Computed values

Crystal	Symmetry	Case	Functional	Remark	net magnetic moment μ [Bohr magnetons per atom]	experiment
V3CrO8	Cmmm	+1.5% biaxial strain in the (001) plane	DFT (PBEsol)	-	0.40	-
FeNi2	Cmcm	-	LAK	-	1.50	FeNi2 (alloy, Fm-3m): saturation moment per atom = 1.444 μB (2 K, SQUID)
GdScAlN3	Imm2	-	DFT-LDA	-	1.17	-
Sr2TiRuO6	P4/mmm	-1.2% biaxial strain in the (100) plane	DFT (PBEsol)	-	0.05	-
Sn2FeTaO6	Fm-3m	-	DFT (PBEsol)	not the ground state	0.49	-
Ti4CoNiCu2	P4mm	+1.2% biaxial strain in the (110) plane	r2SCAN meta-GGA	-	0.17	-
NbWCo6	P-6m2	-	DFT (PBE)	doubtful	0.25	-
FePtPdNi	Pmmm	-1.2% biaxial strain in the (010) plane	DFT (PBE)	-	1.18	-
Pb2FeNbO6	P4/mmm	-2% uniaxial strain along [001]	DFT (PBE)	not the ground state	0.39	-
Fe3CoPt4Ag4	Pmm2	-	WC	-	1.06	-
NaLiCr3O7	Pm	-	r2SCAN meta-GGA	-	0.50	-
Rb2KMnF6	I4/mmm	-	PBE+U	-	0.40	-
CoF2	P42/mnm	on the lattice of MnF2	mBJ	-	0.00	-
CrOBr	-	2D sheet, +3% biaxial strain in its plane	DFT (PBE)	-	1.00	-
Li3FeN2	Ibam	+1.2% uniaxial strain along [010]	DFT (PBEsol)	-	0.13	-
Ca2HfCrO6	Pm	-	r2SCAN meta-GGA	-	0.20	-